Simulation summary

When matlockite-type SrFBr (100) (t_film = 4.2 Å) is calculated with DFT-r2SCAN, the IP is 7.38 eV.

When P incorporated on the S sublattice (site 1 of 5) in W2Nb2S5Se3 (P3m1) (1/15 substitution) is calculated with PBE+D3(BJ), the D(E) averaged from about 0.4 eV below to about 0.4 eV above EF is 0.376 states/eV per atom.

We ran vdW-DF on a neutral S vacancy (next to 3 Cr and 1 Cu) in CuAlCr4S8 (F-43m) (28-atom cell) (remark: doubtful: the moment doesn't fit the electron count, so bands are partly filled on this k-mesh) and found that its theoretical HOMO-LUMO gap is 0.000 eV.

We ran r2SCAN+D3(BJ) on SrCaO4 (I422) and found that its volume per atom is 12.4 Å³/atom.

We ran DFT-PBE on the neutral Mg vacancy (site 3 of 4) in CdMg4Se5 (Cm) (30-atom supercell) and found that its net magnetic moment of the simulation cell (spin only) is 1.994 μB and its largest on-site spin moment is 0.265 μB.

We ran DFT-PBE on Pt2BaS3 (P41212) and found that its E_f is -0.99 eV/atom.

We ran revPBE on tetragonal HfO2 and found that its volume per atom is 11.5 Å³/atom. When HfO2 (P21/c) is measured, the volume is 11.53 Å³/atom (diffraction).

We ran DFT-r2SCAN on Sn substituting for Al in Pt3Al (I4/mcm) (1 in 8) (remark: doubtful: it includes the strain energy of another functional's geometry) and found that its substitution energy E_sub is 1.58 eV.